Computed values

HSE06+D3 run on NaTmTi2O6 in Pmn21 (remark: 4f levels left out) finished: theoretical least direct gap = 4.24 eV, theoretical band gap with spin-orbit coupling = 4.18 eV
PBE0 run on NiTi8Sn7F48 in Fm-3m, #225 (remark: the magnetic order is undecided) finished: largest atomic moment = 1.81 μB, magnetisation = 0.02 T
HSE06 run on BaPt5 in P6/mmm, #191 finished: volume = 19.2 Å³ per atom
r²SCAN run on B82-Zr2Al in P63/mmc, #194 finished: energy of formation = -0.39 eV per atom
r²SCAN run on V2Si in Pnma, no spin finished: energy of formation = -0.54 eV per atom
an optimally tuned hybrid with spin-orbit coupling run on wurtzite-derived Zn2PN3 finished: theoretical band gap = 4.65 eV [expt.: band gap = 4.2 eV (powder, N K-edge X-ray emission and absorption spectroscopy)]
r²SCAN run on CoCN2 in P63/mmc, #194 finished: energy of formation = 0.10 eV per atom
r²SCAN run on Ni5Pt4 in I4/mmm, #139 finished: largest atomic moment = 1.01 μB, magnetisation = 0.59 T, size of the spin polarisation at Fermi level = 75 %, lead of parallel spins over the best other order = 14 meV per magnetic atom
BEEF-vdW, on RPBE's structures run on IrPt(0001) surface in R-3m, #166, slab: large finished: adsorption energy of H by BEEF-vdW = -0.13 eV, adsorption energy of O by BEEF-vdW = 1.77 eV, adsorption energy of H less that of O by BEEF-vdW = -1.90 eV
r²SCAN+rVV10 run on K16TiSi7Se8S16 in Cm, #8 finished: volume = 28.1 Å³ per atom
r²SCAN run on Ti6ON5 in C2/m, #12 finished: bulk modulus = 277 GPa
rev-vdW-DF2 run on Bi2SnTe4 in R-3m, #166 finished: volume = 34.0 Å³ per atom
DD-RSH-CAM with spin-orbit coupling run on Ag2Zn3F8 in C2/m, #12 finished: theoretical band gap = 6.93 eV
r²SCAN run on KSrCeBiO6 in P-1, #2 finished: density = 6.17 g/cm³, energy above competing phases = -7 meV/atom, cohesive energy = 4.99 eV/atom
r²SCAN run on Cs24Pr7AlO24 in Cm, (100) surface (remark: perhaps lowered by a distortion) finished: surface energy = 0.27 J/m²
r²SCAN run on BaCa3Pb2O8 in Pm, neutral Pb vacancy, Pb-rich finished: defect formation energy = 6.69 eV
r²SCAN run on Ni3O4 in Fd-3m, #227 finished: volume = 9.5 Å³ per atom
QSGW run on nordenskiöldine (CaSn(BO3)2) finished: least direct gap by QSGW = 8.91 eV
the study of adsorption in HSE06 (starting from r²SCAN+rVV10's structures) run on MgGeAs2 in I-42d, (110) surface finished: adsorption energy of H2O by HSE06 = -1.22 eV
HSE06 run on Hg2OS in I-42d finished: theoretical band gap = 0.00 eV
RPBE run on Fe3Ni12Ge(001) surface in P4/mmm, #123 finished: adsorption energy of H by RPBE = -0.36 eV, adsorption energy of OH by RPBE = -0.16 eV, adsorption energy of H less that of OH by RPBE = -0.20 eV
r²SCAN run on RhCu4 in I4/m finished: elongation of the equilibrium shape = 1.01, flatness of the equilibrium shape = 1, mean surface energy of the equilibrium shape = 1.748 J/m², formation energy of a 5 nm particle = 0.192 eV per atom, sphericity of the equilibrium shape = 0.93
r²SCAN run on Co2AlGe(111) surface in Fm-3m, #225 finished: surface energy = 1.85 J/m²
r²SCAN run on Li3GdP2 in P-3m1, #164 finished: bulk modulus = 64 GPa
r²SCAN run on CuHg2AlS4 in I-42m finished: bulk modulus = 70 GPa
r²SCAN run on KPaO3 in Pm-3m, #221 finished: density = 6.39 g/cm³, energy above competing phases = -63 meV/atom, cohesive energy = 6.52 eV/atom
r²SCAN+U+rVV10 run on CuV4O11 in Cm, #8 finished: energy of formation = -2.08 eV per atom
r²SCAN run on FeRh6In3 in P21/m, #11 finished: density = 10.95 g/cm³, energy above competing phases = 73 meV/atom, cohesive energy = 4.74 eV/atom, states at Fermi level = 0.40 per eV per atom
r²SCAN run on Chevrel-phase YbMo6S8 finished: shear modulus = 32 GPa, Young's modulus = 84 GPa
r²SCAN+rVV10 run on ZnMn3Te4 in P-43m, (110) surface (remark: perhaps lowered by a distortion) finished: surface energy = 0.56 J/m²
HSEsol run on AlTaO4 in C2/m, #12 finished: theoretical least direct gap = 6.14 eV, theoretical band gap with spin-orbit coupling = 5.78 eV, density = 6.53 g/cm³, energy above competing phases = 6 meV/atom [expt.: AlTaO4 (alumotantite, Pbcn): density = 7.47 g/cm³]
r²SCAN run on PaTiTc2(111) surface in Fm-3m, #225 finished: work function = 3.81 eV